Calculated properties

formula, symmetry, case, method, remark, calculated smallest direct gap [eV], measured
SnGeO4 (010) surface, "P21/c, #14", slab thickness = 9.3 Å, HSE03, -, 3.117, -
Cu2O (111) surface, "Pn-3m, #224", slab thickness = 10.0 Å, DFT-HSE06, -, 1.850, bulk Cu2O (Pn-3m): band gap 2.2 eV (0 K)
CdSnTe2, R-3m, "(11-20) surface, 4.4 Å film", optB86b-vdW, -, 1.298, -
Ge2Si3, C2/m, -, DFT-HSE06, -, 1.434, -
3C-SiC (110) surface, -, "film thickness: 4.6 Å, termination: H", DFT-PBE, -, 3.174, "bulk SiC (3C, F-43m): smallest direct gap 6.0 eV (298 K)"
HfGeO4, I41/a, "(001) surface, 10.6 Å film", DFT-PBEsol, -, 3.660, -
Ge2Sb2S5, P-3m1, "sheet, 2 layers", DFT-PBE, -, 0.457, -
Bi2O3 (0001) surface, "R-3c, #167", slab thickness = 9.2 Å, PBE+D3(BJ), -, 2.053, "bulk Bi2O3 (β, tetragonal, P-421c): band gap 2.58 eV"
Ge3N4, -, "(0001) film, with a thickness of about 8 Å", PBE+D3, -, 0.636, -
GeC5 (11-20) surface, "P3m1, #156", slab thickness = 5.5 Å, SCAN, doubtful: the gap is so narrow that the bands may be crossed or inverted, 0.220, -
CuPt-ordered GaInP2 (11-20) surface, "R3m, #160", slab thickness = 4.0 Å, DFT (LDA), -, 1.970, "bulk Ga0.5In0.5P (CuPt-ordered, R3m): band gap 1.85 eV (298 K, ordered alloy, smallest gap observed)"
BiSb5Se3Te6, "Cm, #8", "sheet, number of layers: 1", HSE06@PBE, -, 1.291, -
Ga3Te2Se, C2/m, -, revPBE+D3(BJ), -, 0.835, "Ga3Te2Se (alloy, C2/m): band gap 1.78 eV (nanostructure, room-temperature photoluminescence)"
SnBa2 (010) surface, "Pnma, #62", slab thickness = 11.4 Å, DFT (LDA), -, 0.182, -
Ge2SSe, "P21/m, #11", -, DFT (LDA), -, 0.820, "Ge2SSe (alloy, Pnma): smallest direct gap 1.38 eV (polarised absorption and photoreflectance)"
BiTeI, P63mc, -, rVV10, -, 1.213, BiTeI (P-3m1): band gap 0.38 eV